Computed values

CsCl-type AuY by DFT-r2SCAN → N(E) within ~0.2 eV of E_F 0.531 states/eV per atom, mean carrier speed at the Fermi energy 6.765 10⁵ m/s, intraband plasma frequency ω_p (isotropic average) 5.520 eV, ρ_0λ averaged over transport directions 12.21 10⁻¹⁶ Ω m²
cubic Mg2Zn [Fm-3m] by DFT-PBEsol → N(E) within ~0.2 eV of E_F 0.478 states/eV per atom, mean carrier speed at the Fermi energy 9.237 10⁵ m/s, intraband plasma frequency ω_p (isotropic average) 7.388 eV, ρ_0λ averaged over transport directions 9.215 10⁻¹⁶ Ω m²
CaPd2As2 [I4/mmm], on the lattice of SrPd2As2 by DFT-r2SCAN → N(E) within ~0.2 eV of E_F 0.380 states/eV per atom
α-Ta by DFT-r2SCAN → N(E) within ~0.2 eV of E_F 1.227 states/eV per atom, mean carrier speed at the Fermi energy 6.345 10⁵ m/s
perovskite-type YRh3B by MS2 → N(E) within ~0.2 eV of E_F 0.667 states/eV per atom
NiSi2 [Fm-3m], at 10 GPa by DFT-PBEsol → N(E) within ~0.2 eV of E_F 0.289 states/eV per atom, mean carrier speed at the Fermi energy 6.215 10⁵ m/s, intraband plasma frequency ω_p (isotropic average) 5.370 eV, ρ_0λ averaged over transport directions 13.20 10⁻¹⁶ Ω m² [experimental value: NiSi2 (Fm-3m) at ambient pressure: plasma energy = 4.6 eV]
cubic ScS [Fm-3m], at the lattice parameters of ScSe by DFT-r2SCAN → N(E) within ~0.2 eV of E_F 0.647 states/eV per atom, mean carrier speed at the Fermi energy 6.262 10⁵ m/s, intraband plasma frequency ω_p (isotropic average) 5.863 eV, ρ_0λ averaged over transport directions 9.499 10⁻¹⁶ Ω m²
fluorite-type PtGa2 [Fm-3m], external pressure of 2 GPa by DFT-PBE → N(E) within ~0.2 eV of E_F 0.394 states/eV per atom, mean carrier speed at the Fermi energy 10.28 10⁵ m/s
tetragonal Ti2In [I4/mmm] by LAK → N(E) within ~0.2 eV of E_F 0.982 states/eV per atom, mean carrier speed at the Fermi energy 2.814 10⁵ m/s
face-centered cubic Ir by DFT-PBE → N(E) within ~0.2 eV of E_F 0.958 states/eV per atom, mean carrier speed at the Fermi energy 7.651 10⁵ m/s, intraband plasma frequency ω_p (isotropic average) 10.50 eV, ρ_0λ averaged over transport directions 3.712 10⁻¹⁶ Ω m² [experimental value: Ir (Fm-3m): product of resistivity and mean free path = 3.8 10⁻¹⁶ Ω m² (film, 295 K, by Fuchs' model, Fuchs-Sondheimer fit of resistivity against thickness)]
hexagonal ScLiGe [P6_3mc] by DFT-PBE → N(E) within ~0.2 eV of E_F 0.236 states/eV per atom
MgCuSn [F-43m] by DFT (LDA) → N(E) within ~0.2 eV of E_F 0.330 states/eV per atom, mean carrier speed at the Fermi energy 10.23 10⁵ m/s
rock-salt TaC [Fm-3m], external pressure of 5 GPa by DFT (LDA) → N(E) within ~0.2 eV of E_F 0.305 states/eV per atom, mean carrier speed at the Fermi energy 9.735 10⁵ m/s, G_Hill 244.2 GPa, Hill-averaged Young's modulus 603.4 GPa, elastic stiffness coefficient c11 853.1 GPa, elastic stiffness coefficient c12 143.9 GPa [experimental value: TaC (B1, Fm-3m) at ambient pressure: shear modulus = 220 GPa (300 K), C11 = 550 GPa (single crystal, neutron data), C12 = 150 GPa (single crystal, neutron data); TaC (Fm-3m) at ambient pressure: Young's modulus = 560 GPa]
tetragonal SrAg2Si2 [I4/mmm] by DFT-PBEsol → N(E) within ~0.2 eV of E_F 0.290 states/eV per atom, G_Hill 48.92 GPa, Hill-averaged Young's modulus 122.9 GPa, elastic stiffness coefficient c11 146.6 GPa, elastic stiffness coefficient c12 33.96 GPa, elastic stiffness coefficient c13 62.06 GPa
AlB2-type YB2 by DFT (LDA) → N(E) within ~0.2 eV of E_F 0.336 states/eV per atom, mean carrier speed at the Fermi energy 5.932 10⁵ m/s
rock-salt HfC by DFT-PBEsol → N(E) within ~0.2 eV of E_F 0.144 states/eV per atom, G_Hill 194.8 GPa, Hill-averaged Young's modulus 466.0 GPa, elastic stiffness coefficient c11 556.2 GPa, elastic stiffness coefficient c12 105.0 GPa, elastic stiffness coefficient c44 176.7 GPa [experimental value: shear modulus = 193 GPa (polycrystal, 298 K, C/Hf 0.967, adjusted to zero porosity), Young's modulus = 462 GPa (polycrystal, 298 K, C/Hf 0.967, adjusted to zero porosity), C11 = 500 GPa (B1 NaCl, 298 K), C12 = 114 GPa (B1 NaCl, 298 K), C44 = 180 GPa (B1 NaCl, 298 K)]
cubic NaHg2 [Fd-3m] by DFT-PBEsol → N(E) within ~0.2 eV of E_F 0.366 states/eV per atom
rock-salt LaP [Fm-3m], external pressure of 8 GPa by PBE+rVV10L (remark: doubtful) → N(E) within ~0.2 eV of E_F 0.126 states/eV per atom
tetragonal ordered Hf0.25Ti0.75C [P4/mmm] by DFT-PBE → N(E) within ~0.2 eV of E_F 0.150 states/eV per atom
γ-TiCu [P4/nmm] by DFT-PBE → N(E) within ~0.2 eV of E_F 0.603 states/eV per atom, mean carrier speed at the Fermi energy 3.902 10⁵ m/s
rhombohedral PtCoO2 [R-3m] by DFT-r2SCAN → N(E) within ~0.2 eV of E_F 0.113 states/eV per atom, intraband plasma frequency ω_p (isotropic average) 4.812 eV, ω_p (basal plane) 5.893 eV, ρ_0λ averaged over transport directions 22.28 10⁻¹⁶ Ω m², basal-plane resistivity scaling figure of merit (ρ_0λ) 14.86 10⁻¹⁶ Ω m²
Ti2RuAl5 [P4/mmm], on the lattice of W2RuAl5 by DFT-r2SCAN → N(E) within ~0.2 eV of E_F 0.770 states/eV per atom
orthorhombic OsB2 [Pmmn], +2.4% biaxial strain in the (010) plane, other dimensions held by DFT-PBE → N(E) within ~0.2 eV of E_F 0.221 states/eV per atom, strain energy per atom 23.87 meV/atom, mean in-plane normal stress in the tension-positive convention 16.37 GPa
rhombohedral Sb [R-3m], (0001) biaxial strain, ε_∥ = +2%, ε_⊥ = 0 by DFT-PBEsol (remark: doubtful) → N(E) within ~0.2 eV of E_F 0.066 states/eV per atom
NiAs-type SnCu by DFT-r2SCAN → N(E) within ~0.2 eV of E_F 0.299 states/eV per atom, mean carrier speed at the Fermi energy 11.73 10⁵ m/s, intraband plasma frequency ω_p (isotropic average) 8.306 eV, ω_p (basal plane) 8.609 eV, unscreened plasma frequency along c 7.664 eV, ρ_0λ averaged over transport directions 9.082 10⁻¹⁶ Ω m²
tetragonal WTaAl2 [P4/mmm] by DFT-PBEsol → N(E) within ~0.2 eV of E_F 0.607 states/eV per atom, mean carrier speed at the Fermi energy 4.809 10⁵ m/s, intraband plasma frequency ω_p (isotropic average) 6.390 eV, ω_p (basal plane) 6.423 eV, unscreened plasma frequency along c 6.322 eV, ρ_0λ averaged over transport directions 8.238 10⁻¹⁶ Ω m²
alpha-Mg by DFT-PBE → N(E) within ~0.2 eV of E_F 0.422 states/eV per atom, intraband plasma frequency ω_p (isotropic average) 7.770 eV, ω_p (basal plane) 7.553 eV, unscreened plasma frequency along c 8.187 eV, ρ_0λ averaged over transport directions 9.609 10⁻¹⁶ Ω m², basal-plane resistivity scaling figure of merit (ρ_0λ) 9.884 10⁻¹⁶ Ω m²
hexagonal Be [P6_3/mmc], (10-10) in-plane biaxial strain of -0.75% by DFT-r2SCAN → N(E) within ~0.2 eV of E_F 0.056 states/eV per atom, intraband plasma frequency ω_p (isotropic average) 5.953 eV, ρ_0λ averaged over transport directions 18.88 10⁻¹⁶ Ω m², strain energy per atom 0.994 meV/atom, mean in-plane normal stress in the tension-positive convention -2.711 GPa
hexagonal Mo2AsN [P-6m2] by DFT-PBE → N(E) within ~0.2 eV of E_F 0.554 states/eV per atom, mean carrier speed at the Fermi energy 4.513 10⁵ m/s
L12 AuAg3 [Pm-3m] by DFT-PBE → N(E) within ~0.2 eV of E_F 0.312 states/eV per atom
trigonal TiWC [P3m1] by DFT-PBEsol → N(E) within ~0.2 eV of E_F 0.344 states/eV per atom, mean carrier speed at the Fermi energy 2.223 10⁵ m/s, G_Hill 125.1 GPa, Hill-averaged Young's modulus 322.9 GPa, elastic stiffness coefficient c11 475.1 GPa, elastic stiffness coefficient c12 171.3 GPa
tetragonal TaW [P4/nmm] by DFT-PBEsol → N(E) within ~0.2 eV of E_F 0.600 states/eV per atom, mean carrier speed at the Fermi energy 7.263 10⁵ m/s, intraband plasma frequency ω_p (isotropic average) 7.638 eV, ω_p (basal plane) 7.782 eV, unscreened plasma frequency along c 7.342 eV, ρ_0λ averaged over transport directions 7.119 10⁻¹⁶ Ω m²